Simulation summary

- CsKNaSb (P-3m1), under uniaxial strain of -3% in the [11-20] direction: DD-r2SCANH computed E_g 1.4 eV
- SiC (P42/mnm), under biaxial strain of +1.6% in the (001) plane: r2SCAN meta-GGA strain component in the direction normal to (001) -0.442 %
- SnSi2 (I41/amd), under biaxial strain of -0.8% in the (110) plane: PET-MAD-S 1.6 (machine-learned potential) strain energy 1.019 meV atom⁻¹, half-trace of the in-plane stress tensor (compression negative) -0.848 GPa
- ScPdCu (Cmcm): BLYP density of states N(E) averaged over approximately E_F ± 0.2 eV 0.705 states/eV per atom
- ZnAlGaSe3Te (P1): SCAN+rVV10 (remark: doubtful: the cell isn't fully relaxed) volume per atom 25 A^3/atom
- PtAl (Pm-3m), lattice parameters set to PtCu values: r2SCAN meta-GGA density of states N(E) averaged over approximately E_F ± 0.2 eV 0.297 states/eV per atom, average Fermi velocity 10.96 10⁵ m/s
- TiTe2 (Pbcn): HSE06 hybrid DFT computed E_g 0.0 eV [experimental value: TiTe2 (P-3m1): band gap = 0 eV (metallic, no gap)]
- CsClF6 (R-3): SevenNet-l3i5 (machine-learned potential) lowest Γ-point phonon frequency excluding acoustic modes (imaginary reported as negative) 28.64 cm⁻¹
- NbRuIrCo (Pmmm), under biaxial strain of -0.8% in the (001) plane: MACE-MPA-0 (machine-learned potential) volume per atom 14 A^3/atom
- Nb3CrC4 (Pm-3m), +2% biaxial (001) strain at constant perpendicular cell length: r2SCAN meta-GGA mean NN distance 2.215 Å, shortest Nb nearest-neighbour distance 2.215 Å, longest Nb bond length in the first coordination shell 2.259 Å
- CuPt (P4/mmm): GGA-PBEsol volume per atom 13 A^3/atom
- MgInGa4S8 (F-43m): GGA-PBEsol density of states N(E) averaged over approximately E_F ± 0.4 eV 0.182 states/eV per atom
- InSbTe3 (R3m): r2SCAN+D3(BJ) (remark: without LO-TO splitting) highest optical phonon frequency at Γ 170 cm⁻¹
- NbRuO4 (Cmmm): CHGNet 0.3.0 (machine-learned potential) (remark: without LO-TO splitting) highest optical phonon frequency at Γ 557 cm⁻¹
- BiGaS3 (P21/m): GGA-PBEsol lowest Γ-point phonon frequency excluding acoustic modes (imaginary reported as negative) 33.28 cm⁻¹, one-third of the trace of the high-frequency dielectric tensor 8.017, mean κ_lat (T = 300 K) 2.671 W/m-K, isotopically pure lattice thermal conductivity κ_pure at 300 K, averaged over x, y and z 2.683 W/m-K, long-wavelength index of refraction (isotropic average) 2.831
- ZnPtSb (F-43m): HSE06 hybrid DFT lowest Γ-point phonon frequency excluding acoustic modes (imaginary reported as negative) 130.3 cm⁻¹
- BaCu2AlS4 (I-42m): GGA-PBEsol K_0 67 GPa
- CuPdAs (P4/nmm): r2SCAN+SOC density of states N(E) averaged over approximately E_F ± 0.2 eV 0.464 states/eV per atom
- Sr2MgZnN (P4/mmm): MACE-MPA-0 (machine-learned potential) Hill-averaged shear modulus G_H 27.20 GPa, isotropic Young's modulus in the Voigt–Reuss–Hill (VRH) scheme 66.30 GPa, c11 70.07 GPa, c12 17.13 GPa, c13 22.15 GPa, c33 95.42 GPa
- ordered HgSe0.625Te0.375 (P3m1): Stillinger-Weber (force field) lowest Γ-point phonon frequency excluding acoustic modes (imaginary reported as negative) 15.15 cm⁻¹
- HfSnO4 (C2/c): r2SCAN meta-GGA volume per atom 11 A^3/atom
- PbAg2Se2 (P-3m1): vdW-DF2 heat of formation -0.3 eV/atom
- ordered MgSe0.5Te0.5 (I-42d), under biaxial strain of +1.2% in the (001) plane: vdW-DF-cx strain energy 0.905 meV atom⁻¹, half-trace of the in-plane stress tensor (compression negative) 0.410 GPa
- ordered Mg0.8Zn0.2O (I4/m), under biaxial strain of +1.5% in the (100) plane: GGA-PBEsol lowest Γ-point phonon frequency excluding acoustic modes (imaginary reported as negative) 177.3 cm⁻¹, mean κ_lat (T = 300 K) 14.02 W/m-K, basal-plane (⊥ c) lattice thermal conductivity at T = 300 K 14.20 W/m-K, c-axis lattice thermal conductivity at 300 K 13.68 W/m-K, isotopically pure lattice thermal conductivity κ_pure at 300 K, averaged over x, y and z 14.36 W/m-K
- fcc Ir (Fm-3m), +1.6% biaxial strain in the (111) plane: r2SCAN+D3(BJ) volume per atom 14 A^3/atom [experimental value: unstrained Ir (Fm-3m): volume = 14.15 Å³/atom (diffraction)]
- PbB2GeO6 (R-3): B3LYP (remark: without LO-TO splitting) highest optical phonon frequency at Γ 1225 cm⁻¹
- Ga2Al2B2Sb5P (C2): GGA-PBEsol Hill-averaged shear modulus G_H 37.19 GPa, isotropic Young's modulus in the Voigt–Reuss–Hill (VRH) scheme 94.35 GPa, max. Γ phonon freq. (computed cell) 531.9 cm⁻¹, mixing energy relative to GaAlBP3 and GaAlBSb3 in the Imm2 structure 49.15 meV atom⁻¹, VRH Poisson's ratio 0.268, Vickers hardness H_V from an empirical formula 5.616 GPa
- SnPb4S2Te3 (Cm): SevenNet-0 (machine-learned potential) Hill-averaged shear modulus G_H 9.60 GPa, isotropic Young's modulus in the Voigt–Reuss–Hill (VRH) scheme 26.03 GPa, VRH Poisson's ratio 0.356, longitudinal acoustic velocity (polycrystalline average) 2.422 km s⁻¹, transverse sound velocity v_t of the polycrystalline aggregate 1.145 km s⁻¹, Debye characteristic temperature from elastic data 121.3 K
- ordered AlTe0.5S0.5 (R3m), lattice parameters set to Ga2TeS values: DFT-LDA (remark: without LO-TO splitting) highest optical phonon frequency at Γ 329 cm⁻¹
- Cu2NiO2 (R-3m): HSE06 hybrid DFT (remark: doubtful: it relaxed to a cell whose proportions differ from the given one's by over 8%) volume per atom 10 A^3/atom
- InAlPAs (R3m), under biaxial strain of +0.5% in the (0001) plane: r2SCAN meta-GGA computed minimum direct band gap 1.689 eV
- Ge7C (Amm2), under biaxial strain of -1.6% in the (001) plane: r2SCAN meta-GGA lattice parameter along the a axis 3.773 Å, unit-cell parameter b 7.543 Å, c 11.00 Å, calculated density 5.520 g cm⁻³, mean NN distance 2.226 Å, shortest C nearest-neighbour distance 2.073 Å